InSe (P63/mmc) by PET-MAD-S 1.6 (machine-learned potential) (remark: doubtful: it includes the strain energy of another functional's geometry) → heat of formation -0.48 eV per atom; vs experiment: InSe (R3m): formation enthalpy -118 kJ/mol (at 298 K)
Ga$_2$SeTe$_2$, ultrathin sheet by PET-OMAD-S (machine-learned potential) → heat of formation -0.21 eV per atom
HfZrNi6 (P-6m2) by DFT-PBEsol (remark: doubtful: it includes the strain energy of another functional's geometry) → heat of formation -0.51 eV per atom
Hf3NbN4 (Pm-3m) by PET-OMAD-S (machine-learned potential) → heat of formation -1.75 eV per atom